Computed values

Calculations on SeSnTe (space group Pmn2_1) with LDA yield an E_form of -0.14 eV per atom.
With PET-MAD-S 1.6 (machine-learned potential), we obtain for CuNY3 (space group Pm-3m) a B0 of 85 GPa.
With r²SCAN, we obtain for AuMg4Rh (space group P4/mmm) a computed VBM–CBM gap of 0.00 eV.
With r²SCAN, we obtain for Cu3Au-type Ir3Nb (+2.25% biaxial strain in the (001) plane) (remark: without LO-TO splitting) an ω_max(Γ) of 163 cm⁻¹.
With GGA-PBEsol, we obtain for AsCdP3Sn2Zn (space group P1) (-1% biaxial strain in the (001) plane) (remark: without LO-TO splitting) an ω_max(Γ) of 339 cm⁻¹.
With vdW-DF-cx, we obtain for Cs2LiAlCl6 (space group Fm-3m) (+1.5% biaxial strain in the (111) plane) an average volume per atom of 25.1 A^3/atom.
With SevenNet-0 (machine-learned potential), we obtain for Au2CaMgSn (space group I-4m2) (remark: without LO-TO splitting) an ω_max(Γ) of 206 cm⁻¹.
Calculations on Cd2S5Zn3 (space group Imm2) with HSE yield a computed lowest direct bandgap of 2.672 eV.
With optB88-vdW, we obtain for GePSb3SiZn2 (space group P1) (remark: doubtful: it includes the strain energy of another functional's geometry) an E_form of -0.03 eV per atom.
Calculations on AgCu (space group P63/mmc) with r²SCAN yield an E_form of 0.36 eV per atom.
With GGA-PBEsol, we obtain for Hf2N2S (space group I4/mmm) an average volume per atom of 19.7 A^3/atom.
In the lab, GePdTi (P-62m) shows a volume of 15.52 Å³/atom (293 K, diffraction). Calculations on half-Heusler GePdTi with PET-OMat-S (machine-learned potential) yield an average volume per atom of 17.6 A^3/atom.
Calculations on S3Sc2Y (space group P-3m1) with LDA yield a density of electronic states g(E) within roughly 0.2 eV on either side of the Fermi level of 0.460 states/eV per atom.
With HSE, we obtain for BaO4Sr3 (space group Cmmm) an average volume per atom of 18.1 A^3/atom.
Calculations on CuInLa (space group P6_3/mmc) with GGA-PBEsol yield a density of electronic states g(E) within roughly 0.2 eV on either side of the Fermi level of 0.835 states/eV per atom, a polycrystalline shear modulus in the Voigt-Reuss-Hill approximation of 25.88 GPa, an E_Hill of 67.49 GPa, an elastic constant C11 of 131.3 GPa, an elastic constant C12 of 58.72 GPa and an elastic constant C13 of 47.45 GPa.
Calculations on LiPbRhTi (space group F-43m) with BLYP yield a frequency of the lowest Γ-point optical mode (negative values denote imaginary frequencies) of 142.8 cm⁻¹ and a birefringence Δn (ne − no) of 0.000.